{"compound": "monoclinic KFe₃O₆", "space_group": "C2/m, No. 12", "method": "r2SCAN with spin-orbit coupling in second variation", "magnetocrystalline anisotropy constant K (r2SCAN) [MJ/m³]": 0.01, "E_MAE/magnetic atom (r2SCAN) [meV]": 0.003, "orbital moment mL of the most magnetic atom calculated with r²SCAN [Bohr magnetons]": 0.013}
{"compound": "monoclinic Co₉H", "space_group": "C2/m, No. 12", "method": "DFT-r2SCAN", "site magnetic moment (max.) [Bohr magnetons]": 1.95, "magnetisation μ0M [T]": 1.89, "magnitude of the spin polarisation P at the Fermi energy [%]": 67, "ferromagnetic stabilization energy relative to the lowest competing magnetic order [meV per magnetic atom]": 80}
{"compound": "tetragonal TlCuSe", "space_group": "P4/nmm, No. 129", "method": "Slack's formula on r2SCAN's elastic constants", "κL (Slack, 300 K) [W/(m K)]": 0.0, "lab value": "thermal conductivity 0.7 W/(m K) (polycrystal, 295 K, laser flash with Dulong-Petit heat capacity)"}
{"compound": "HfTaReNi", "space_group": "F-43m", "method": "DFT-r2SCAN", "magnetization M [μB per atom]": 0.0}